Simulation summary

With DFT (PBEsol), we obtain for CaLiSeF [P4/nmm] a formation energy per atom of -2.45 eV atom⁻¹.
Calculations on RbBrF [I4/mmm] (on the lattice of RbClF) with r2SCAN meta-GGA yield a CBM effective mass of 1.23 m₀.
With PET-MAD-S 1.6 (machine-learned potential), we obtain for lanthanum rhodium aluminum silicide (LaRhAl4Si2) [P4/mmm] a formation energy per atom of -0.72 eV atom⁻¹.
With DFT-LDA, we obtain for the V-Mn-Co-Pt compound VMnCoPt [Pmmm] a Debye temperature derived from elastic moduli of 531.0 K.
Calculations on HgCuBrI [P3m1] with r2SCAN meta-GGA (remark: without LO-TO splitting) yield a highest Γ-point phonon frequency of 188 cm^-1.
With PBEsol+SOC, we obtain for VCu3 [Pm-3m] a magnetic moment of 0.75 μB per atom.
Calculations on titanium tin sulfide (Ti2SnS6) [P-3m1] with HLE16 yield a calculated direct band gap of 0.565 eV.
Calculations on NbMoSi2C4 [P3m1] with MACE-MPA-0 (machine-learned potential) yield a compression modulus of 169 GPa.
With PET-OMat-S (machine-learned potential), we obtain for Sn3Pb3STe5 [Cm] a formation energy per atom of -0.36 eV atom⁻¹.
With HSE06 hybrid DFT, we obtain for CuPS3 [P4_2/mnm] (at 3 GPa) a volume change of -10.17 %.
Calculations on CaFe2Si2 [I4/mmm] (-2% uniaxial strain along [001]) with HSE06 hybrid DFT yield an average DOS within approximately ±0.2 eV of the Fermi level of 0.364 states/eV per atom, a spin polarization P close to the Fermi level of -29.49 % and a maximum site-projected spin moment of 1.470 μB.
With r2SCAN meta-GGA, we obtain for V2MnPd9 [P4/mmm] (on the lattice of Nb2MnPd9) a compression modulus of 140 GPa.
Calculations on the Ca-La-Ag compound CaLa2Ag6 [P6/mmm] with r2SCAN meta-GGA yield a V/N of 24.5 A^3/atom.
With HSE06 hybrid DFT, we obtain for cesium indium iodide (CsInI3) [R-3] (-1.5% biaxial strain in the (0001) plane) a calculated bandgap energy of 0.00 eV.
With DFT (PBEsol), we obtain for magnesium beryllium zinc sulfide (MgBeZn2S4) [I-42m] a threshold energy for strong absorption (10 per micrometer) of 3.953 eV, an optical reflectivity at a wavelength of 589 nm of 19.22 %, a real part of the complex refractive index at 589 nm of 2.561, an extinction coefficient κ (λ = 589 nm) of 0.000, a real part of the complex refractive index at 193 nm of 2.715 and an extinction coefficient κ (λ = 193 nm) of 2.194.
With DFT (PBEsol), we obtain for platinum sulfide (PtS) [P4_2/mmc] a V/N of 18.3 A^3/atom. Experiment gives it a volume of 18.36 Å³/atom (diffraction).
Calculations on the Cr-Rh-Ni compound CrRhNi2 [F222] with WC yield a magnetic moment of 0.00 μB per atom.
With BEEF-vdW, we obtain for the Nb-Sn compound Nb2Sn [P6_3/mmc] (remark: doubtful: it includes the strain energy of another functional's geometry) a formation energy per atom of 0.02 eV atom⁻¹.
With r2SCAN meta-GGA, we obtain for Ba5P2OSe [P4/mmm] a harmonic average of the effective mass of holes over crystal directions of 0.389 m₀, a polycrystalline shear modulus in the Voigt-Reuss-Hill approximation of 23.46 GPa, a Young's modulus E in the Hill approximation of 59.10 GPa, a c11 of 85.21 GPa and a c12 of 17.97 GPa.
Calculations on NaCl-type YSe (at 1.5 GPa) with rSCAN yield a V/N of 23.4 A^3/atom. Experiment gives YSe (Fm-3m) at ambient pressure a volume of 23.19 Å³/atom (diffraction).
Calculations on ZrSnS2Te2 [P-3m1] with HSEsol yield a calculated bandgap energy of 0.00 eV.
Calculations on the Co-Rh-Zn compound Co4Rh5Zn [P4/mmm] with DFT (PBEsol) yield a magnetic moment of 0.73 μB per atom.
Calculations on Sr2AsBr [R-3m] (on the lattice of Sr2AsCl) with HISS yield a calculated bandgap energy of 2.23 eV.
With MVS, we obtain for RaCaScSbO6 [F-43m] (remark: doubtful) a CBM effective mass of 0.58 m₀.